| formula | space group | case | functional | elastic shear modulus [GPa] | Young's modulus of elasticity [GPa] | experiment |
|---|---|---|---|---|---|---|
| Cu₃Mg₃Ni₂Sb₃ | P3m1 | - | r²SCAN | 23 | 63 | - |
| AuNaS | P4₂/ncm | - | r²SCAN+rVV10 | 11 | 31 | - |
| ReV | Pm3̄m | - | GGA-PBE | 140.9 | 363 | - |
| Lu₂O₅W | C2/m | - | r²SCAN | 78 | 206 | - |
| BaHgO₂ | P6₃/mmc | - | r²SCAN+rVV10 | 9 | 24 | - |
| HNaO | Cmcm | - | r²SCAN | 27.7 | 68.5 | - |
| Au₂In | Pnma | - | r²SCAN | 20 | 55 | - |
| Ni2SbTe2 | P63/mmc | - | r²SCAN | 18 | 48 | - |
| Ni₂ScTi | Fm3̄m | - | r²SCAN | 27 | 76 | - |
| BiCd2VO6 | Cmc21 | - | r²SCAN | 31.6 | 86 | - |
| Al₂O₁₁Ta₆ | P3̄m1 | - | r²SCAN | 108 | 279 | - |
| F₄Sn | I4/mmm | - | r²SCAN+rVV10 | 44.7 | 108 | - |
| BNiW | Pnma | - | r²SCAN | 177 | 451 | - |
| La2NiAu | Pmma | - | r²SCAN | 15 | 43 | - |
| AgCl₃Ni | R3c | - | r²SCAN | 22 | 58 | - |
| matlockite-type BrFPb | - | - | r²SCAN+rVV10 | 20 | 53 | - |
| Ac₂Cl₃N | Ibam | - | r²SCAN+rVV10 | 17 | 44 | - |
| AlRbSi | P6₃/mmc | - | r²SCAN+rVV10 | 25.3 | 61.3 | - |
| N₆Sr | Fddd | - | r²SCAN+rVV10 | 20 | 52 | - |
| CW₂ | P3̄1m | - | r²SCAN | 173 | 446 | Young's modulus 444 GPa (polycrystal, extrapolated to zero porosity from the density dependence) |
| Cl₆TeTl₂ | Fm3̄m | - | r²SCAN+rVV10 | 10 | 27 | - |
| Na2ZnH4 | I-42d | - | r²SCAN | 8.9 | 23 | - |
| H₂MoRu₅ | Cm | - | GGA-PBE | 177 | 443 | - |
| sodalite-type B₃C₃La | - | spin-unpolarized | GGA-PBE | 210 | 491 | - |